- monoclinic Fe5Sn in P2/m, #10: MACE-MPA-0 (machine-learned potential) volume 13.1 Å³ per atom
- CdIn2SnAsP3 in Cm: PET-OMat-S (machine-learned potential) volume 27.1 Å³ per atom
- monoclinic Ca2MnBiO6 in C2/m, #12: MACE-MPA-0 (machine-learned potential) (remark: not the ground state) volume 13.1 Å³ per atom
- HgZnTe2 in Pmn21: PET-OMat-S (machine-learned potential) volume 33.0 Å³ per atom
- monoclinic Ba2Sc2CuAgSe6 in Pm, #6: GGA-PBEsol volume 24.6 Å³ per atom
- trigonal CsHgBiF6 in P312, #149: r²SCAN volume 23.2 Å³ per atom
- wurtsalt ZnZrN2: r²SCAN volume 12.3 Å³ per atom
- tetragonal ordered Cs0.2Rb0.8Br in I4/mmm, #139: GGA-PBEsol volume 41.5 Å³ per atom
- CrTiZrN3 in I4mm: r²SCAN volume 10.4 Å³ per atom
- cubic Ta (tantalum) in Fd-3m, #227: OFR2 volume 18.3 Å³ per atom [experimental value: Ta (P-421m): volume 18.34 Å³/atom (diffraction)]
- PdTeI in P42/mmc: r²SCAN volume 30.5 Å³ per atom
- Ga5NP4 in I-4: GFN1-xTB (tight binding) volume 20.4 Å³ per atom